DFT results

Crystal; Space group; System; Functional; Remark; Result; experimental value
η-AuSn4; No. 68; (010) in-plane biaxial strain of +1.6%, no out-of-plane cell relaxation; r²SCAN; -; "density of states within about 0.2 eV of the Fermi energy 0.428 states/eV per atom; E(ε) − E(0) 5.582 meV atom⁻¹; mean in-plane stress σ_∥ (positive = tensile) 1.967 GPa"; -
MgZn3Se3Te; Amm2; -1.5% biaxial strain in the (001) plane; GGA-PBEsol; doubtful; "ε_∞ (isotropic average) 7.092; isotropically averaged refractive index n(λ → ∞) 2.663"; -
stannite Cu2ZnSiTe4; I-42m; +1.5% uniaxial strain along [110]; PET-OMAD-S (machine-learned potential); -; lowest ω_opt(Γ) (< 0 if imaginary) 51.16 cm⁻¹; -
Ba2CaSrTaNbO9; P3m1; -; MACE-MPA-0 (machine-learned potential); -; E_f -3.0 eV/atom; -
KBa2SbO; P4/mmm; -; ωB97X; -; calculated E_gap 4.7 eV; -
Ag2GeS3; No. 9; -; HSE; -; mean Ge–neighbor distance (4 nearest neighbors) 2.247 Å; -
Ca2HgO2Cl2; C2/m; -; GW (G₀W₀@PBE); -; calculated E_gap 5.4 eV; -
Ti3In; Pm-3n; -; r²SCAN; -; bulk resistivity at room temperature 93 micro-ohm cm; -
VMoN; No. 74; -; SevenNet-l3i5 (machine-learned potential); doubtful: it relaxed to a cell whose proportions differ from the given one's by over 8%; E_f -0.6 eV/atom; -
VSn2S3Se3; No. 146; (0001) in-plane biaxial strain of +2.4%, no out-of-plane cell relaxation; HSE06+D3(BJ); -; calculated E_gap 0.0 eV; -
Ca4PbTeSe4; No. 87; -; r2SCAN+rVV10; -; average volume per atom 28 Å3/atom; -
Pd2NiGa; No. 123; -; GGA-PBEsol; -; "crystal density 10.65 g/cm^3; average nearest-neighbour interatomic distance 2.624 Å; unit cell dimension a 3.880 Å; c-axis length 3.533 Å; mean bond length between the Pd site and its 8 nearest neighbours 2.624 Å"; -
ordered InP0.2As0.4Sb0.4; No. 12; [001], [010] shear strain component = +6.75%; HSE; -; "density of states within about 0.2 eV of the Fermi energy 0.369 states/eV per atom; E(ε) − E(0) 9.287 meV atom⁻¹; shear stress component 1.730 GPa"; -
Au2B; No. 58; -; GGA-PBEsol; -; E_f 0.5 eV/atom; -
SbNbO4; I41/a; -; SevenNet-0 (machine-learned potential); -; average volume per atom 13 Å3/atom; SbNbO4 (Pna21): volume 13.47 Å³/atom (diffraction)
Ba2Ag2AsBi; No. 187; -; LDA; doubtful: it includes the strain energy of another functional's geometry; E_f -0.7 eV/atom; -